Simulation summary

TlIn$_{2}$Ga$_{2}$O$_{6}$(AsO$_{4}$) (No. 148) was studied in r²SCAN, where its net magnetization equals 0.00 μB/atom.
zinc-blende CdSe (F-43m) was studied in r²SCAN+rVV10, where its net magnetization equals 0.00 μB/atom.
ordered In$_{1.75}$Ga$_{0.25}$O$_{3}$ (No. 15) was studied in r²SCAN, where its heat of formation equals -1.86 eV per atom.
As$_{4}$S$_{3}$ (No. 11) was studied in r²SCAN+rVV10, where its cell volume per atom equals 26.6 Å3/atom. Experiment gives As4S3 (Pnma) a volume of 26.08 Å³/atom (diffraction).
Within r²SCAN, Hf$_{3}$TaNi$_{4}$AlSn$_{3}$ (No. 111) is found to have a ρ$_{calc}$ of 10.27 g/cm3, an energy relative to the most stable decomposition products of 67 meV per atom and a cohesion energy of 5.49 eV per atom.
In$_{3}$(PO$_{4}$)$_{2}$ (No. 220) was studied in evGW0, where its computed energy band gap equals 5.62 eV.
PbV2O6 (C2/m) was studied in r²SCAN, where its heat of formation equals -2.30 eV per atom. In experiments on PbV2O6 (Pnma), the formation enthalpy is -1842 kJ/mol, or -2.121 eV/atom (room-temperature solution calorimetry).
BeSnP$_{2}$ (No. 122) was studied in HSE06, where its computed minimum direct energy gap equals 1.77 eV and its computed E$_{gap}$ with SO coupling equals 1.61 eV.
Within r²SCAN+rVV10, CsZr2(AsO4)3 (R-3c) is found to have a ρ$_{calc}$ of 4.14 g/cm3, an energy relative to the most stable decomposition products of -35 meV per atom and a cohesion energy of 5.44 eV per atom.
The (010) surface of CaLa2ZrO6 (P21/c) (against: GaAs) was studied in r²SCAN (remark: about 0.3 eV less on a face of like energy), where its ionization energy (IE) calculated with a semilocal XC functional equals 5.96 eV and its semilocal EA equals 1.14 eV.
Within HSE06+D3, Al2GeSe2 (P-3m1) is found to have a net magnetization of 0.00 μB/atom.
Within PET-MAD, on structures that it relaxed and DFT didn't, a (101)-oriented surface of CuPdO$_{2}$ (No. 47) (remark: on (101), next to Cu and O) is found to have an E$_{a}$(H$_{2}$(g) dissociative adsorption, MLIP//MLIP) of 0.73 eV, an energy of the H$_{2}$ dissociation transition state, optimised and evaluated with a machine-learned interatomic potential of 0.73 eV and a co-adsorption energy of neighbouring H$_{2}$ fragments from a machine-learning interatomic potential at its own optimised geometries of -0.08 eV.